Calculated properties

With DFT-PBEsol, we obtain for Gd3O (P6322) a bulk modulus of 62 GPa. With PET-OMat-S (machine-learned potential), we obtain for MnIrNiAl (No. 47) a bulk modulus of 184 GPa. Calculations on PtCo4Ni3 (P3m1) with DFT-r2SCAN yield a bulk modulus of 216 GPa. Calculations on Cr13Sn3 (No. 221) with PET-OMat-S (machine-learned potential) yield a bulk modulus of 110 GPa. With DFT-r2SCAN, we obtain for SrNbB4 (No. 191) a bulk modulus of 180 GPa. Experiment gives TaP (I41md) a bulk modulus of 225 GPa (synchrotron XRD in a diamond anvil cell). With DFT-HSE06, we obtain for TaP (Fm-3m) a bulk modulus of 203 GPa. With PET-OMAD-S (machine-learned potential), we obtain for Cd4Hg3Se3Te4 (No. 160) a bulk modulus of 45 GPa. With DFT-HSE06, we obtain for scandium disilicide (No. 63) a bulk modulus of 97 GPa. With DFT-r2SCAN, we obtain for Sc2RuAu (No. 225) a bulk modulus of 137 GPa. Calculations on VW5Sn2 (P-4m2) with MACE-MPA-0 (machine-learned potential) yield a bulk modulus of 281 GPa. With PET-OMAD-S+D3(BJ) (machine-learned potential), we obtain for C3H9IPb (P21/m) a bulk modulus of 8 GPa. Calculations on Nb2AuAl (I4/mmm) with DFT-r2SCAN yield a bulk modulus of 176 GPa. Measurements on AgSbTe2 (Fm-3m) find a bulk modulus of 45 GPa. With DFT-PBEsol, we obtain for silver antimony ditelluride (No. 38) a bulk modulus of 61 GPa. With DFT (LDA), we obtain for Ca2YS3 (No. 164) a bulk modulus of 80 GPa. With DFT-PBEsol, we obtain for LaCoAs (No. 109) (same cell size and shape as LaPtAs) a bulk modulus of 54 GPa. Calculations on PbCa3O4 (Pm-3m) with SevenNet-l3i5 (machine-learned potential) yield a bulk modulus of 94 GPa. With DFT-HSE06, we obtain for Ti4CdSiC2 (No. 187) a bulk modulus of 150 GPa. With rVV10, we obtain for C6H8FNSe2 (No. 76) a bulk modulus of 15 GPa. With r2SCAN+D3(BJ), we obtain for TeSbCl (No. 156) a bulk modulus of 25 GPa. Calculations on TiMoNiSi3 (No. 38) with MACE-MPA-0 (machine-learned potential) yield a bulk modulus of 106 GPa. Calculations on Ti2TaAl (No. 123) with EAM (force field) (remark: doubtful: it relaxed to a cell whose proportions differ from the given one's by over 8%) yield a bulk modulus of 97 GPa. Calculations on Cr4Zn2CAs (No. 164) with DFT-r2SCAN (remark: doubtful) yield a bulk modulus of 83 GPa. With SevenNet-0 (machine-learned potential), we obtain for Cu3In4 (No. 12) a bulk modulus of 68 GPa. With SevenNet-0 (machine-learned potential), we obtain for Ba2AuO2Br (R-3m) a bulk modulus of 44 GPa. Calculations on Ag4PbBi (No. 216) with DFT-HSE06 yield a bulk modulus of 68 GPa. With DFT-PBEsol, we obtain for Zr4IrRh3As4 (P-43m) a bulk modulus of 166 GPa. With MACE-MPA-0 (machine-learned potential), we obtain for HfTaGe (I4/mmm) a bulk modulus of 162 GPa. Calculations on PbSnBeSe3 (No. 11) with SevenNet-0 (machine-learned potential) yield a bulk modulus of 27 GPa. Calculations on Pt2Tl3 (No. 164) with DFT-PBEsol yield a bulk modulus of 98 GPa. With rev-vdW-DF2, we obtain for carbon disulphide (No. 205) a bulk modulus of 7 GPa. Calculations on Ti2InTe4 (No. 10) (same cell size and shape as Zr2InTe4) with DFT-r2SCAN yield a bulk modulus of 18 GPa. Calculations on LuMoN2 (No. 166) with PET-OMAD-S (machine-learned potential) yield a bulk modulus of 235 GPa.